First-principles data

HSE06 run on MnGaAl2 [#139] (remark: doubtful) finished: elastic constant C44 = 40.73 GPa, Poisson's ratio (Hill average) = 0.217, longitudinal speed of sound in a polycrystal = 5.390 km/s, transverse speed of sound in a polycrystal = 3.242 km/s, elastic Debye temperature = 423.9 K
PBEsol run on CaAgAs [#186] finished: elastic constant C44 = 36.62 GPa, Poisson's ratio (Hill average) = 0.265, longitudinal speed of sound in a polycrystal = 4.244 km/s, transverse speed of sound in a polycrystal = 2.400 km/s, elastic Debye temperature = 286.9 K [observed: CaAgAs (P-62m): Debye temperature = 278 K (single crystal, calorimetric, low-temperature Cp/T fit with T^3 and T^5 terms)]
PBEsol run on LiZrIrSn [#216] finished: elastic constant C44 = 105.5 GPa, Poisson's ratio (Hill average) = 0.279, longitudinal speed of sound in a polycrystal = 5.002 km/s, transverse speed of sound in a polycrystal = 2.771 km/s, elastic Debye temperature = 361.0 K
PET-MAD-S 1.6 (machine-learned potential) run on HfTi2C3 [#164] finished: elastic constant C44 = 156.2 GPa, Poisson's ratio (Hill average) = 0.260